DFT results

Within r2SCAN, KP$_{3}$ (I4/mcm, no. 140) is found to have an atomic volume of 31 Å³ per atom.
L12 CrPd$_{3}$ was studied in PBEsol (remark: not the ground state), where its atomic volume equals 14 Å³ per atom.
Pd2PtAl3 (P4/mmm) was studied in r2SCAN, where its atomic volume equals 14 Å³ per atom.
Within SCAN, thoria (Fm-3m, no. 225) (at 6 GPa) is found to have an atomic volume of 14 Å³ per atom. Experimentally, ThO2 (Fm-3m) at ambient pressure has a volume of 14.63 Å³/atom (diffraction).
Within optPBE-vdW, Nb$_{7}$Au (P4/mmm, no. 123) (at 8 GPa) is found to have an atomic volume of 17 Å³ per atom.
LaPdSi (P-6m2) (+1.2% uniaxial strain along [1-100]) was studied in LAK, where its atomic volume equals 23 Å³ per atom.
Within HSE06, Al$_{3}$AsSb$_{2}$ (P3m1, no. 156) (at 2 GPa) is found to have an atomic volume of 26 Å³ per atom.
Within PET-OMat-S (machine-learned potential), FePd$_{2}$Cu (P4/mmm, no. 123) is found to have an atomic volume of 14 Å³ per atom.
alpha-copper indium diselenide was studied in SevenNet-l3i5 (machine-learned potential), where its atomic volume equals 25 Å³ per atom. In the lab, it shows a volume of 24.24 Å³/atom (diffraction).
NiAs-type AlAs (P63/mmc) was studied in HSE06, where its atomic volume equals 18 Å³ per atom. Experimentally, AlAs (F-43m) has a volume of 22.67 Å³/atom (diffraction).
Within r2SCAN, Dy$_{2}$CuAu (Fm-3m, no. 225) is found to have an atomic volume of 22 Å³ per atom.
Within r2SCAN, RbTlHgS$_{2}$ (P2/c, no. 13) is found to have an atomic volume of 34 Å³ per atom.